Simulation summary

| Crystal | Space group | System | experimental value | Theory | Formation energy [eV per atom] |
|---|---|---|---|---|---|
| TiNb3O6 | R-3 | - | - | DFT (r2SCAN) | -2.8 |
| orthorhombic TiGdO3 | - | - | - | hybrid DFT (HSE06) | -3.4 |
| SrHf2ZrN4 | R-3m | - | - | DFT (r2SCAN) | -1.8 |
| Sc7Pb2N6 | P-6m2, no. 187 | - | - | r²SCAN+rVV10 | -1.9 |
| Hf3AlLaSr5Ge2O18 | Cm, no. 8 | - | - | DFT (r2SCAN) | -3.3 |
| Ho5Tm3Ir2In2 | F-43m | - | - | DFT (r2SCAN) | -0.7 |
| normal spinel Mg2SnO4 | Fd-3m | - | - | HSEsol | -2.4 |
| TaIrB3 | Cmcm | - | - | DFT (r2SCAN) | -0.5 |
| GeSi8C9 | P31m, no. 157 | - | - | r²SCAN+rVV10 | -0.2 |
| Re2Zr3Si3C | P63/mcm, no. 193 | - | - | DFT (r2SCAN) | -0.7 |
| Ta2MgSrBa2O9 | P3m1, no. 156 | - | - | DFT (r2SCAN) | -3.3 |
| Al9Ga2Cu3O18 | P-1, no. 2 | - | - | DFT (r2SCAN) | -2.7 |
| CsPt2Sn | P63/mmc | - | - | DFT (r2SCAN) | -0.4 |
| CuTi26C26 | Fm-3m, no. 225 | spin-unpolarized | - | DFT (r2SCAN) | -0.9 |
| In10MgSe10S6 | R3m, no. 160 | - | - | DFT (r2SCAN) | -0.8 |
| Ga3Ir4Ni | I4/mmm, no. 139 | - | - | DFT (r2SCAN) | -0.3 |
| Ta3Sc6C6S2Br | P-3m1, no. 164 | - | - | DFT (r2SCAN) | -1.2 |
| Al2Ca4Sb2Te3 | R-3m, no. 166 | - | - | r²SCAN+rVV10 | -1.3 |
| vanadium(V) oxide (V2O5) | P63/m, no. 176 | - | V2O5 (Pmmn): formation enthalpy -1551 kJ/mol (powder, 298 K, standard enthalpy quoted from the CRC Handbook) | r²SCAN+D4 | -2.5 |
| ordered Mg0.875Cd0.125CuP | P-4m2, no. 115 | - | - | DFT (r2SCAN) | -0.3 |
| NiCa2Si3 | Fddd, no. 70 | - | - | DFT (r2SCAN) | -0.6 |
| Sn3Al2Ir3Os3Ta5Li2 | C2, no. 5 | - | - | DFT (r2SCAN) | -0.5 |
| SnF2 | I4mm | - | SnF2 (C2/c): formation enthalpy -648.5 kJ/mol (298.15 K) | DFT (r2SCAN) | -2.3 |
| aluminum telluride (Al2Te3) | Cc, no. 9 | - | Al2Te3 (phase not stated): formation enthalpy -78 kcal/mol (298 K, combustion microbomb calorimetry) | hybrid DFT (HSE06) | -0.6 |
| FrGaSiO4 | Pna21 | - | - | r²SCANh | -2.6 |
| AgNiLa4 | F-43m, no. 216 | - | - | DFT (r2SCAN) | -0.2 |
| ZnKHTe | P63mc, no. 186 | - | - | r²SCAN+rVV10 | -0.6 |
| Mg8Hg3MoSbTe11 | P1 | - | - | r²SCAN+rVV10 | -0.6 |
| Mn5V3Si16 | Fmmm, no. 69 | - | - | DFT (r2SCAN) | -0.3 |
| TlGeCl3 | P212121, no. 19 | - | - | r²SCAN+rVV10 | -1.1 |
| SrPdS2O6 | P-1, no. 2 | - | - | r²SCAN+rVV10 | -1.7 |
| HfScSi4 | Amm2, no. 38 | - | - | DFT (r2SCAN) | -0.6 |